First-principles data

r2SCAN+rVV10 gives hexagonal Ca6Zn2In (#189) a bulk modulus of 29 GPa.

r2SCAN, with independent particles gives tetragonal La5IrSe4 (#139) a film's extinction coefficient k at 365 nm of 1.14 and a film's refractive index n at 365 nm of 2.54.

r²SCAN gives rhombohedral Ba4BiO6 (#167) a formation energy of -2.39 eV per atom.

Eliashberg theory (on r2SCAN's linear response, with PBEsol's spin-orbit correction) gives cubic TaRu2Zn (#225) a Sommerfeld coefficient γ in r2SCAN, with any correction for spin-orbit coupling of 11.41 mJ/(mol K²), a superconducting temperature by anisotropic Eliashberg theory in r2SCAN, with any correction for spin-orbit coupling of 0.9 K, an electron-phonon coupling λ in r2SCAN, with any correction for spin-orbit coupling of 0.44, a superconducting temperature by isotropic Eliashberg theory in r2SCAN, with any correction for spin-orbit coupling of 0.6 K, a London penetration depth without defects in r2SCAN, with any correction for spin-orbit coupling of 50 nm and a coherence length without defects in r2SCAN, with any correction for spin-orbit coupling of 624 nm.

r²SCAN predicts that the (11-1) surface of Pb2WO5 (C2/m) has an ionization potential of 5.73 eV.

r²SCAN predicts that tetragonal Ta3Pt4 (#139) has a volume of 16.4 Å³ per atom.

r²SCAN predicts that Ni9O10 (P-1) has a formation energy of -1.13 eV per atom.

the Boltzmann equation for a metal (r2SCAN, scaled by Ziman's formula, with PBEsol's spin-orbit correction) predicts that rhombohedral tetratin triphosphide (#166) has a phonon-limited resistivity at 77 K by Ziman's formula in r2SCAN, with any correction for spin-orbit coupling of 3.66 μΩ cm.

r2SCANh gives okayamalite (Ca2SiB2O7) a formation energy of -3.10 eV per atom.

PBEsol, with independent particles gives hexagonal Sc10Ga3Sb3 (#189) (gap: HSE06, wavelength: 365, period: 100, width: 30, height: 150) a film's refractive index n at 365 nm of 2.66 and a film's extinction coefficient k at 365 nm of 1.86.

Boltzmann equation in r2SCAN+rVV10 predicts that ZnBe2Te3 (Cc) has a share of the lattice thermal conductivity that is tunnelling between modes at 300 K by the Boltzmann equation in r2SCAN of 0.55 %, a ratio of the best direction's lattice thermal conductivity to the worst's at 300 K by the Boltzmann equation in r2SCAN of 1.17, a lattice thermal conductivity in its worst direction at 300 K by the Boltzmann equation in r2SCAN of 16.70 W/(m K), a mean width of the phonons, as a share of their frequency, at 300 K by the Boltzmann equation in r2SCAN of 0.49 % and a mean lattice thermal conductivity in r2SCAN with dispersion forces at 300 K of 18.23 W/(m K).

r2SCAN+rVV10 gives ZnAl2S4 (Fd-3m) a volume of 17.8 Å³ per atom. In experiments on ZnAl2S4 (Fd-3m), the volume is 17.88 Å³/atom (diffraction).